Calculated properties

Compound; Symmetry; System; Method; Remark; Result; experimental value
Ga5N2PAs2; Cm; -; hybrid DFT (HSE06); -; computed minimum direct band gap 0.848 eV; -
chalcopyrite CuGaTe2; -; +3% uniaxial strain along [100]; hybrid DFT (HSE06); -; "computed minimum direct band gap 1.257 eV; elastic strain energy 3.730 meV/atom; uniaxial stress (tension positive) 1.475 GPa"; unstrained CuGaTe2 (I-42d): band gap = 1.24 eV (at about 300 K)
Ba2RhNbO6; Fm-3m; -; hybrid DFT (HSE06); -; computed minimum direct band gap 2.675 eV; -
LuYO3; P21/m; on the lattice of LaYO3; hybrid DFT (HSE06); -; computed minimum direct band gap 4.416 eV; -
InGaSSe; R3m; -2% biaxial strain in the (0001) plane; HSE06+D3(BJ); -; computed minimum direct band gap 1.956 eV; -
Sn3Si5; R3m; at 2 GPa; DFT (r2SCAN); -; computed minimum direct band gap 0.273 eV; -
Ag3AsO4; P-43n; +3% biaxial strain in the (001) plane, other dimensions held; M06-SX; -; computed minimum direct band gap 1.689 eV; unstrained Ag3AsO4 (P-43n): band gap = 1.6 eV (powder)
Ga3AlPN3; Pm; -0.8% uniaxial strain along [100]; HISS; -; "computed minimum direct band gap 1.428 eV; elastic strain energy 0.842 meV/atom; uniaxial stress (tension positive) -2.611 GPa"; -
BeCd3STe3; R3m; -; PBEsol+U; -; computed minimum direct band gap 0.346 eV; -
InGaAl2P4; Amm2; +0.5% biaxial strain in the (001) plane; hybrid DFT (HSE06); -; computed minimum direct band gap 2.198 eV; -
CaB2O4; Cccm; -; hybrid DFT (HSE06); -; computed minimum direct band gap 7.357 eV; -
Ba2CN2BrI; Cm; -; SCAN; -; computed minimum direct band gap 4.377 eV; -
Cs4BeP2; R-3m; -; DFT-PBEsol; -; computed minimum direct band gap 1.514 eV; -
Na2ScO6Cl; R-3; -; DFT-PBEsol; -; computed minimum direct band gap 1.064 eV; -
CsMgAgS2; Cmme; +1.5% biaxial strain in the (010) plane; HISS+SOC; -; "computed minimum direct band gap 3.865 eV; elastic strain energy 1.872 meV/atom; mean biaxial stress (tension positive) 0.698 GPa"; -
Cs2SrMgI2Br4; I4/mmm; -; DFT (r2SCAN); -; computed minimum direct band gap 4.447 eV; -
Al6As5Sb; P3m1; -; LAK; -; computed minimum direct band gap 1.317 eV; -
Ga2Al2P3Sb; R3m; +2.25% shear strain between [0001] and [1-100]; GW (G₀W₀@HSE06); -; computed minimum direct band gap 1.303 eV; -
SnO2; Pnma; -; mBJ; -; computed minimum direct band gap 3.514 eV; SnO2 (rutile, P42/mnm): band gap = 3.5 eV
Cd4S3Te; P-4m2; -; B1WC; -; computed minimum direct band gap 1.403 eV; -
MgCdZnSe3; P1; -; hybrid DFT (HSE06); -; computed minimum direct band gap 2.511 eV; -
scheelite-type SrMoO4; I41/a; +1.5% biaxial strain in the (001) plane; DFT (LDA); -; computed minimum direct band gap 3.684 eV; -
NaKS; P4/nmm; -; hybrid DFT (HSE06); -; computed minimum direct band gap 2.879 eV; -
TeO2; C2; -; r2SCANh; -; computed minimum direct band gap 3.872 eV; TeO2 (alpha-TeO2 (paratellurite), P41212): smallest direct gap = 3.79 eV (powder, diffuse reflectance spectroscopy)
vacancy-ordered double perovskite Rb2PtBr6; Fm-3m; -; DD-r2SCANH; -; computed minimum direct band gap 3.366 eV; -
kesterite-type Cu2ZnGeS4; -; +3% biaxial strain in the (100) plane; DD-PBE0+SOC; -; computed minimum direct band gap 1.516 eV; unstrained Cu2ZnGeS4 (I-4): band gap = 2.11 eV (10 K, optical transmission)
BeCdSn2SbAs3; Cm; -1.2% biaxial strain in the (001) plane; hybrid DFT (HSE06); doubtful: the gap is so narrow that the bands may be crossed or inverted; computed minimum direct band gap 0.382 eV; -
CsGaCdBr6; P312; -; DFT (LDA); -; computed minimum direct band gap 2.465 eV; -
Pb4CdSTe4; R-3m; +3% uniaxial strain along [1-100]; r2SCAN0+SOC; -; "computed minimum direct band gap 1.113 eV; elastic strain energy 0.496 meV/atom; uniaxial stress (tension positive) 0.457 GPa"; -
NaBe4As3; R-3m; -; DFT-PBEsol; -; computed minimum direct band gap 1.379 eV; -
BaSr2Mg2O5; C2/m; -; hybrid DFT (HSE06); -; "computed minimum direct band gap 4.776 eV; hole conductivity effective mass (directional harmonic mean) 0.984 m_e"; -
Sr2PbO4; P21/m; on the lattice of Sr2GeO4; hybrid DFT (HSE06); -; computed minimum direct band gap 3.472 eV; unstrained Sr2PbO4 (orthorhombic Pbam): band gap = 1.75 eV (powder, 300 K, UV-Vis diffuse reflectance)